[SevenNet-l3i5 (machine-learned potential)] MgLaIr2Ge2 [P-3m1, #164]: lowest optical phonon frequency at Γ (imaginary shown as negative) = 75.49 1/cm
[HSE12] SrS2 [C2/c, #15], cell parameters taken from SrSe2: computed band-gap energy = 2.97 eV; vs measured: SrS2 (C2/c): band gap = 2.47 eV (nanostructure, diffuse reflectance)
[r2SCAN] TaMoW2 [Fm-3m, #225], cell parameters taken from TaNbW2: bulk resistivity at room temperature = 5.7 micro-ohm cm
[r2SCAN] cubic perovskite CsMgCl3: lattice parameter a = 5.078 Å, density ρ = 3.341 g/cm^3, mean NN distance = 2.750 Å, d_min(Mg–first shell) = 2.539 Å, longest Mg–neighbour distance in the first coordination sphere = 2.539 Å; vs measured: CsMgCl3 (hexagonal, CsNiCl3 type, P63/mmc): density = 3.07 g/cm³ (single crystal, directly measured density)
[r2SCAN] Ti4Pt4Sn3Si [Amm2, #38]: lowest optical phonon frequency at Γ (imaginary shown as negative) = 80.85 1/cm, direction-averaged lattice contribution to the thermal conductivity at 300 K = 12.50 W m-1 K-1, isotopically pure lattice thermal conductivity κ_pure at 300 K, averaged over x, y and z = 12.68 W m-1 K-1
[PBEsol] PtSb2 [Fm-3m, #225]: V/N = 23.3 Å³ per atom; vs measured: PtSb2 (Pa-3): volume = 22.28 Å³/atom (diffraction)
[PBEsol] TaMoW3 [I4mm]: computed band-gap energy = 0.00 eV
[r2SCAN] Sn2PbSi [C2/m, #12]: computed band-gap energy = 0.00 eV